Calculated properties

crystal	symmetry	experimental value	functional	result
phenakite-type lithium orthomolybdate	-	a = 14.24 Å	DFT-PBE	lattice constant a 14.520 Å; cell parameter along the c axis 9.677 Å
RbBiGeS4	P21/c	-	revTPSS	lattice constant a 6.595 Å; b-axis lattice constant 6.837 Å; cell parameter along the c axis 18.185 Å; lattice angle β 107.76 degrees
alpha-quartz-type gallium(III) arsenate	P3$_{1}$21	a = 5 Å (low quartz type)	MS2	lattice constant a 4.997 Å; cell parameter along the c axis 11.460 Å
otavite (CdCO3)	R-3c	a = 4.92, c = 16.298 Å (calcite type (otavite), 299 K, X-ray diffraction)	HSE06+D3	lattice constant a 4.932 Å; cell parameter along the c axis 16.231 Å
orthorhombic Ba$_{2}$SmInTe$_{5}$	Cmc2$_{1}$	a = 4.535, b = 20.151, c = 14.086 Å (153 K, diffraction, on the paper's own axes)	r2SCANh	lattice constant a 4.588 Å; b-axis lattice constant 20.538 Å; cell parameter along the c axis 14.340 Å
tetragonal CoF$_{2}$ (cobaltous fluoride)	P4$_{2}$/mnm	a = 4.699, c = 3.196 Å (rutile type)	r2SCAN0	lattice constant a 4.665 Å; cell parameter along the c axis 3.168 Å
monoclinic Bi$_{2}$Hg$_{3}$S$_{2}$Cl$_{8}$	C2/m	a = 12.938, b = 7.383, c = 9.261 Å (on the paper's own axes)	vdW-DF3-opt2	lattice constant a 13.046 Å; b-axis lattice constant 7.428 Å; cell parameter along the c axis 9.298 Å; lattice angle β 117.40 degrees
cubic Laves phase HoIr$_{2}$	-	a = 7.503 Å (diffraction)	LAK	lattice constant a 7.576 Å